[PBEsol] (100)-oriented zirconium titanate surface in C2, film thickness 7.3 Å: computed E_gap = 3.13 eV [experiment: bulk ZrTiO4 (alloy, Pbcn): band gap = 3.65 eV (diffuse reflectance at room temperature)]
[HSE06@PBE] (112̄0)-oriented Na1 S1 Sb1 Se1 surface in R3m, film thickness 6.1 Å: computed E_gap = 1.31 eV
[PBE] Bi1 Ga1 Ni2 in Pmn2₁: unit-cell edge length a = 4.044 Å, cell parameter along the b axis = 6.227 Å, c = 5.178 Å, calculated density = 10.09 g cm⁻³, average nearest-neighbour interatomic distance = 2.536 Å, minimum atomic pair distance r_min = 2.455 Å
[PBE] (010)-oriented Al1 As6 In5 surface in Cm, film thickness 12.7 Å: E_vac − E_CBM = 4.13 eV
[LDA] Ge11 Sn5 in Pmm2: mean density of states in a window of roughly ±0.4 eV centred on E_F = 0.070 states/eV per atom
[PBE] Ge1 N8 Si5 in I4̄, aluminum-on-silicon substitution (AlSi) (site 2 of 2), 1/20 substitution: unit-cell edge length a = 6.549 Å, c = 6.616 Å, average distance from the dopant site to its 4 nearest neighbors = 1.887 Å, relative change in mean atomic volume = 0.746 %
[LDA] titanium dioxide, (110)-oriented film, slab thickness of about 13 Å: E_vac − E_CBM = 5.69 eV
[PBEsol] Cu2TlSe2 in I4/mmm, (101) surface, 11.0 Å film: average nearest-neighbour interatomic distance = 2.545 Å, separation of the film's two opposite outermost atomic planes = 10.29 Å, minimum atomic pair distance r_min = 2.311 Å
[rev-vdW-DF2] Hf3 S8 Zr1 in P2/m, 2D sheet, thickness of 2 layers: cleavage energy = 0.44 J/m2
[PBEsol] CuO in P42/mmc: mean density of states in a window of roughly ±0.2 eV centred on E_F = 0.559 states/eV per atom, mean carrier speed at the Fermi energy = 2.971 10⁵ m/s
[PBE] Mo1 S6 W2 in Cm, 2D sheet, number of layers: 1: E_vac − E_CBM = 3.95 eV
[PBE+D3(BJ)] As1 In2 P1 in P4̄m2: largest normal-mode wavenumber at the simulation cell's Brillouin-zone center = 305.8 cm^-1, mixing energy relative to InP and InAs in the F4̄3m structure = 6.826 meV/atom
[r²SCAN] Al2 Ni1 Pt1 in I4/mmm, palladium-on-platinum substitution (PdPt), 1/8 substitution: mean density of states in a window of roughly ±0.4 eV centred on E_F = 0.392 states/eV per atom
[PW91] B2 YZn in Pm3̄m: mean density of states in a window of roughly ±0.4 eV centred on E_F = 0.915 states/eV per atom
[optB86b-vdW] W2MoSi6 in C2/m, (100) surface, 17.8 Å film: electron work function = 4.91 eV
[PBE] Bi1 Sb1 Sc2 Se2 Te4 in Pm: Sc–neighbour distance averaged over the 6 closest atoms = 2.948 Å